Simulation summary

According to BLYP, 3R-CuAlO2 has a B_0 of 141 GPa. Experiment gives it a bulk modulus of 200 GPa (high-pressure X-ray diffraction).
At the PET-OMat-S (machine-learned potential) level, ordered Hg0.5Zn0.5S0.5Te0.5 (space group R3m, rhombohedral) shows a B_0 of 45 GPa.
At the DFT (PBEsol) level, Y2AlN3 (space group P-3m1) shows a B_0 of 187 GPa.
According to DFT (PBEsol), wurtzite ZnO (space group P6_3mc, hexagonal) ((0001) biaxial strain, ε = -1%) has a B_0 of 153 GPa. When unstrained ZnO (P63mc) is measured, the bulk modulus is 144.7 GPa (optical interferometry).
According to SevenNet-l3i5 (machine-learned potential), TaVC2 (space group P-6m2, hexagonal) has a B_0 of 222 GPa.
According to DFT (PBEsol), TaVMoC2 (space group R3m, rhombohedral) has a B_0 of 286 GPa.
According to MACE-MPA-0 (machine-learned potential), YGaN2 (space group P3m1) has a B_0 of 96 GPa.
According to DFT (PBEsol), Li4Zn4PN3 (space group P-43m, cubic) has a B_0 of 103 GPa.
According to PET-OMAD-S (machine-learned potential), ordered Zr0.25Ti0.75C (space group Pm-3m, cubic) has a B_0 of 228 GPa.
At the DFT (PBEsol) level, rock-salt BaSe ((001) biaxial strain, ε = -2%) shows a B_0 of 47 GPa. Experiment gives unstrained BaSe (Fm-3m) a bulk modulus of 39.6 GPa (298 K, isothermal).
According to DFT (PBEsol), TiTaC (space group R3m) has a B_0 of 198 GPa.
According to PET-OMAD-S (machine-learned potential), strontiofluorite (SrF2) (under 3 GPa) has a B_0 of 83 GPa. As measured, SrF2 (fluorite, Fm-3m) at ambient pressure has a bulk modulus of 74.5 GPa (low-temperature limit).
According to PET-OMAD-S (machine-learned potential), defect chalcopyrite ZnGa2Te4 (space group I-4, tetragonal) has a B_0 of 33 GPa. Measurements on ZnGa2Te4 (alloy, I-42m) find a bulk modulus of 39.8 GPa (295 K, diamond-anvil X-ray diffraction to 12.1 GPa).
At the DFT (PBEsol) level, Al3P2As (space group I-4m2) shows a B_0 of 82 GPa.
At the DFT (PBEsol) level, TiTaCu2 (space group P-6m2) shows a B_0 of 150 GPa.
According to DFT (r2SCAN), TiRhAl2 (space group P4/mmm) has a B_0 of 158 GPa.
According to DFT (PBEsol), Ga2AlAs3 (space group I-4m2, tetragonal) has a B_0 of 70 GPa.
At the PET-OMAD-S (machine-learned potential) level, Zr3InN4 (space group Pm-3m, cubic) shows a B_0 of 220 GPa.
At the PET-MAD-S 1.6 (machine-learned potential) level, SrCdSi (space group P-6m2, hexagonal) shows a B_0 of 45 GPa.
At the PET-OMAD-S (machine-learned potential) level, NiCuAl2 (space group R3m, rhombohedral) shows a B_0 of 119 GPa.
At the PET-OMAD-S (machine-learned potential) level, Rh (space group Fm-3m) (at 15 GPa) shows a B_0 of 384 GPa. Experiment gives Rh (Fm-3m) at ambient pressure a bulk modulus of 269 GPa.
According to PET-OMat-S (machine-learned potential), Mo3Ag (space group Pm-3m, cubic) has a B_0 of 204 GPa.
According to DFT (PBEsol), CoAl3 (space group P4/mmm, tetragonal) has a B_0 of 113 GPa.
At the DFT (PBEsol) level, CoAgAl2 (space group Fm-3m) shows a B_0 of 148 GPa.